{"formula": "Nb₅N₆", "sg": "P6₃/mcm, no. 193", "xc": "optB88-vdW", "remark": "doubtful: it includes the strain energy of another functional's geometry", "formation energy from the elements [eV/atom]": -1.3}
{"formula": "Zr₂VRu₃Si₃", "sg": "Amm2, no. 38", "xc": "SevenNet-0 (machine-learned potential)", "remark": "without LO-TO splitting", "ω_max(Γ) [cm^-1]": 415}
{"formula": "Pb₃NSb", "sg": "Pm3̄m, no. 221", "xc": "DFT (PBEsol)", "average volume per atom [Å³/atom]": 25}
{"formula": "Al₆Se₅S", "sg": "Cm, no. 8", "xc": "r2SCAN+D3(BJ)", "formation energy from the elements [eV/atom]": -0.9}
{"formula": "Zn4S2SeTe", "sg": "P3m1", "case": "P3m1 order with 20% unlike pairs", "xc": "DFT (PBEsol)", "average volume per atom [Å³/atom]": 22}
{"formula": "ZnGd", "sg": "Pm3̄m, no. 221", "xc": "DFT-LDA", "density of states within about 0.2 eV of the Fermi energy [states/eV per atom]": 1.055, "average band velocity magnitude at EF [10⁵ m/s]": 3.109, "near-EF spin polarization [%]": 2.75, "max. atomic spin moment ms [Bohr magnetons]": 6.881}
{"formula": "SnTiO₂Te", "sg": "Pmm2, no. 25", "case": "at 5 GPa", "xc": "DFT (PBEsol)", "average volume per atom [Å³/atom]": 18}
{"formula": "Ba₃TaTi₂O₉", "sg": "P4/mmm, no. 123", "xc": "DFT (PBEsol)", "average volume per atom [Å³/atom]": 13}
{"formula": "In₆WO₁₂", "sg": "R3̄, no. 148", "case": "+1.5% biaxial strain in the (0001) plane", "xc": "HSE06@PBE", "theoretical bandgap [eV]": 3.6}
{"formula": "HfS2", "case": "sheet, +3% uniaxial strain in its plane, at right angles to a shortest lattice vector", "xc": "r2SCAN+rVV10", "theoretical minimum vertical band gap [eV]": 2.202}
{"formula": "K₂SbNbO₆", "sg": "Pmm2, no. 25", "xc": "DFT-LDA", "theoretical bandgap [eV]": 0.3}
{"formula": "2H-SiGe", "case": "-1.2% biaxial strain in the (11-20) plane", "experiment": "Si0.5Ge0.5 (diamond-type random alloy, Fd-3m): highest zone-centre phonon = 490 cm⁻¹ (film, 300 K, Raman scattering)", "xc": "GFN1-xTB (tight binding)", "remark": "without LO-TO splitting", "ω_max(Γ) [cm^-1]": 343}
{"formula": "CoAlF₅", "sg": "Immm, no. 71", "xc": "MACE-MPA-0 (machine-learned potential)", "average volume per atom [Å³/atom]": 12}
{"formula": "cubic perovskite BaZrO₃", "case": "+0.75% uniaxial strain along [001]", "xc": "DFT (PBEsol)", "remark": "doubtful", "hole effective mass (harmonic mean over directions) [m_e]": 1.181}
{"formula": "Mg5Se4Te", "sg": "I-4m2", "xc": "r2SCAN meta-GGA", "CBM effective mass [m_e]": 0.22}
{"formula": "AgCuN", "sg": "P6₃/mmc, no. 194", "case": "started as P63/mmc", "xc": "RPBE", "density of states within about 0.2 eV of the Fermi energy [states/eV per atom]": 0.613}